Simulation summary

Within the study of adsorption in HSE06+D4 (starting from r²SCAN+rVV10's structures), selenious anhydride (100) (P42/mbc, No. 135) (slab: large) is found to have an adsorption energy of H by HSE06+D4 of -0.25 eV. pyrochlore Y2Ge2O7 (Fd-3m) was studied in HSE06 hybrid DFT, where its calculated band gap equals 5.29 eV. Within r2SCAN meta-GGA, VW3C2 (Pc, No. 7) is found to have a shear modulus of 171 GPa and a Young's modulus of 438 GPa. In experiments on V2O5 (Pmmn), the density is 3.357 g/cm³ and the cohesive energy is 5.56 eV per atom. Within r2SCAN meta-GGA, γ′-vanadia is found to have a density of 3.13 g/cm³ and a cohesive energy of 5.82 eV/atom. ScAl13As14 (R3, No. 146) was studied in r²SCAN+rVV10, where its density equals 3.71 g/cm³, its energy above competing phases equals 54 meV/atom and its cohesive energy equals 4.04 eV/atom. Sr4Te3Cl2 (P-3m1) was studied in vdW-DF-cx, where its calculated least direct gap equals 2.70 eV. Mg2Ga4O2S5Cl2 (0001) (P-3m1, No. 164) was studied in r²SCAN+rVV10 (remark: about 4.4 eV less on a face of like energy), where its semilocal electron affinity equals 7.86 eV. As measured, NbO2 (distorted rutile (alpha), I41/a) has a bulk modulus of 230 GPa (powder, equation of state from x-ray diffraction). Within r2SCAN meta-GGA, NbO2 (I41/amd) is found to have a bulk modulus of 201 GPa.